Simulation summary

At the DFT (PBEsol) level, Ba5Nb4O15 (barium niobium oxide) in P-3m1 (remark: of the electrons alone, at long wavelengths) shows a refractive index of 2.27 and a birefringence of 0.138.
According to OFR2, C40 NbSi2 in P6222 has a lattice constant a of 4.787 Å and a lattice constant c of 6.578 Å. When NbSi2 (P6222) is measured, a = 4.795 Å (hexagonal).
At the HSEsol level, Er3Al5O12 in Ia-3d (remark: 4f levels left out) shows a theoretical least direct gap of 6.37 eV.
At the evGW0 level, rock-salt LiH (using the r²SCAN-relaxed structure) shows a theoretical least direct gap of 5.76 eV.
At the B3LYP level, KI (potassium iodide) in Fm-3m (remark: without LO-TO splitting) shows a highest zone-center phonon frequency of 83 cm⁻¹. In the lab, KI (Fm-3m) shows a highest zone-centre phonon of 101 cm⁻¹ (film, far-infrared transmission).
At the RPBE level, the La-Ni compound La3Ni in Pnma shows a net magnetic moment of 0.00 μB per atom.
At the r2SCANh level, phenacite-type MoLi2O4 shows a formation energy of -2.31 eV per atom. Measurements on it find a formation enthalpy of -1521 kJ/mol (hexagonal).
According to hybrid DFT (HSE06), diopside (CaMgSi2O6) in C2/c has a volume of 11.1 Å³ per atom. As measured, it has a volume of 10.97 Å³/atom (diffraction).
At the r2SCAN+D3 level, orthorhombic BeSiN2 in Pna21 shows a bulk modulus of 241 GPa.
At the r2SCANh level, Tl2TeBr6 in P4/mnc (on the r2SCAN+rVV10 structure) shows a theoretical least direct gap of 2.90 eV. In experiments on it, the optical gap is 2.06 eV (optical).
At the r2SCAN+D3 level, CaIrO3 (calcium iridium oxide) in Cmcm shows a volume of 11.2 Å³ per atom. In experiments on it, the volume is 11.34 Å³/atom (298 K, diffraction).
At the r2SCANh level, α-Zn2BaAs2 shows a theoretical band gap of 0.95 eV. As measured, Zn2BaAs2 (tetragonal ThCr2Si2-type (beta), I4/mmm) has a band gap of 0.23 eV (ceramic, four-probe dc conductivity).
According to RPBE, Hg2SO4 in P2/c has a volume of 22.1 Å³ per atom. Experiment gives Hg2SO4 (P2/c) a volume of 16.59 Å³/atom (295 K, diffraction).
According to DFT-LDA, Ba2YInTe5 (barium yttrium indium telluride) in Cmc21 has a volume of 33.7 Å³ per atom. Experiment gives it a volume of 35.49 Å³/atom (153 K, diffraction).
According to revPBE, Rb3Ta2AsS11 in Cc (remark: it relaxed far from the starting structure) has a lattice constant a of 14.866 Å, a lattice constant b of 14.706 Å, a lattice constant c of 10.388 Å and a cell angle β of 98.07 degrees.
According to r2SCAN+D3, Heusler GaMnRu2 in Fm-3m has a lattice constant a of 5.934 Å. As measured, GaMnRu2 (Fm-3m) has a = 5.992 Å (L21, 298 K).